Computed values

formula; space group; case; expt.; method; remark; result
Na5Ca2LaN2; P-3m1; -; -; vdW-DF-cx; -; net moment 0.0 μB/atom
tetragonal Hf2TaPt6; #123; -; -; r2SCAN meta-GGA; -; theoretical band gap 0.0 eV
Ba2U2O7; Imma; -; -; r2SCAN+U; -; "density 7.50 g/cm³; energy above competing phases -87 meV/atom"
rhombohedral Gd7ScW12O48; #146; -; -; HSE06 hybrid DFT; -; "electronic permittivity 2.51; lowest optical vibration at Γ 34 cm⁻¹; highest vibration at Γ, with the longitudinal shift 1035 cm⁻¹; width of negative permittivity between 770 and 1250 cm⁻¹ 122 cm⁻¹"
orthorhombic Sr3Pb2Ti6SnO18; #38; -; -; SCAN; -; energy of formation -3.0 eV/atom
rhombohedral NbS2(0001) surface; #166; -; -; r2SCAN+D4; -; work function 5.5 eV
TaRu2H; Immm; -; -; rev-vdW-DF2; -; net moment 0.0 μB/atom
tetragonal CaY4Ni2Bi; #140; -; -; r2SCAN meta-GGA; -; energy of formation -0.5 eV/atom
hexagonal BaMoO3; #194; -; BaMoO3 (cubic perovskite, Pm-3m): density = 7.08 g/cm³ (theoretical density); r2SCAN meta-GGA; -; "density 6.72 g/cm³; energy above competing phases 36 meV/atom"
rhombohedral SrOs3PtSb12; #148; -; -; r2SCAN meta-GGA; -; bulk modulus 106 GPa
trigonal Ca2PtInGaAs3; #156; -; -; r2SCAN+rVV10; -; bulk modulus 68 GPa
AlSbO4; Cmmm; temperature: 300; -; Boltzmann equation in PET-MAD, on a structure that the potential relaxed and DFT didn't; -; "share of the lattice thermal conductivity that is tunnelling between modes at 300 K by the Boltzmann equation in a learned potential 0.70 %; share of the heat-carrying phonons' scattering that is by four-phonon collisions at 300 K by the Boltzmann equation in a learned potential 2.7 %; free path beyond which half of the heat is carried at 300 K by the Boltzmann equation in a learned potential 65.4 nm; lattice thermal conductivity along a at 300 K by the Boltzmann equation in a learned potential 26.23 W/(m K); lattice thermal conductivity along b at 300 K by the Boltzmann equation in a learned potential 42.70 W/(m K); lattice thermal conductivity along c at 300 K by the Boltzmann equation in a learned potential 54.11 W/(m K)"
tetragonal ordered Ge0.75Si0.25S2; #111; -; -; HSE06 hybrid DFT; -; "theoretical least direct gap 2.39 eV; theoretical band gap with spin-orbit coupling 2.19 eV"
tetragonal ZnGa2SnN4(111) surface; #121; -; -; r2SCAN meta-GGA; may be polar; surface energy 2.1 J/m2
Ga2GeO5; P-1; temperature: 300; -; r2SCAN meta-GGA; -; lattice thermal conductivity along c at 300 K by the Boltzmann equation in r2SCAN 10.58 W/(m K)
chalcopyrite MgSiN2; I-42d; -; -; DD-RSH-CAM; -; theoretical excess of the least direct gap over the band gap by DD-RSH-CAM 0.23 eV
rhombohedral Hf2PbC; #166; -; -; r2SCAN meta-GGA; -; "shear modulus 58 GPa; Young's modulus 151 GPa"
cubic SrPtPH; #198; -; -; HSE06 hybrid DFT; -; theoretical band gap 0.0 eV
trigonal KLi2YP2; #164; -; -; TASK; -; theoretical band gap 1.9 eV
tetragonal V2O5; #85; -; V2O5 (orthorhombic, Pmmn): optical gap = 2.2 eV (single crystal, optical absorption edge); HSE06 hybrid DFT; -; theoretical band gap 2.7 eV
KNbO3; R-3; -; -; r2SCANh; -; theoretical band gap 5.3 eV
hexagonal MgBeSi; #194; -; -; r2SCAN meta-GGA; -; energy of formation 0.0 eV/atom
orthorhombic RbCuHfS3; #63; temperature: 900, bands: hse06, carriers: electrons, doping: 19; -; AMSET without the carriers' screening of phonons (r2SCAN's bands fitted to HSE06's, with spin-orbit coupling); -; "mobility of electrons at 900 K by AMSET 3 cm²/(V s); mobility of electrons at 900 K by AMSET along the second-best axis 0.0 cm²/(V s); share of polar phonons in the pure crystal's scattering of electrons at 900 K 98 %; rate at which polar phonons scatter electrons in the pure crystal at 900 K 848.8 per ps; mobility with 10¹⁹ electrons per cm³ at 900 K by AMSET 3 cm²/(V s); conductivity with 10¹⁹ electrons per cm³ at 900 K by AMSET 4 S/cm"
Pd8Ge; Cmmm; compare: mixture; -; DFT-LDA; -; "volume in LDA 14.64 Å³ per atom; formation energy in LDA -0.184 eV per atom"
tetragonal ZrSiSe; #129; -; volume = 18.30 Å³/atom (diffraction); r2SCAN+rVV10; -; volume 18 Å³/atom
tetragonal LaBiThO2; #107; -; -; HSE06 hybrid DFT; -; volume 22 Å³/atom
rhombohedral Pb2S3; #166; -; -; vdW-DF-cx; -; "density 7.08 g/cm³; energy above competing phases 217 meV/atom; states at Fermi level 0.49 per eV per atom"
trigonal In2TeO6; #149; -; -; Boltzmann equation in r2SCAN; -; "share of the lattice thermal conductivity that is tunnelling between modes at 300 K by the Boltzmann equation in r2SCAN 1.71 %; ratio of the best direction's lattice thermal conductivity to the worst's at 300 K by the Boltzmann equation in r2SCAN 1.08; lattice thermal conductivity in its worst direction at 300 K by the Boltzmann equation in r2SCAN 10.43 W/(m K); mean width of the phonons, as a share of their frequency, at 300 K by the Boltzmann equation in r2SCAN 1.10 %; mean lattice thermal conductivity in r2SCAN at 300 K 11.0 W/(m K)"
AcGaN2; P21/c; -; -; r2SCAN meta-GGA; -; net moment 0.0 μB/atom
PbSb2B6N6Te; P3; -; -; rev-vdW-DF2; -; "density 4.60 g/cm³; energy above competing phases 44 meV/atom"
orthorhombic Ca3Fe2O7; #36; -; -; r2SCAN meta-GGA; -; theoretical band gap 0.0 eV
orthorhombic SmScO3; #62; -; -; r2SCAN meta-GGA; -; energy of formation -3.8 eV/atom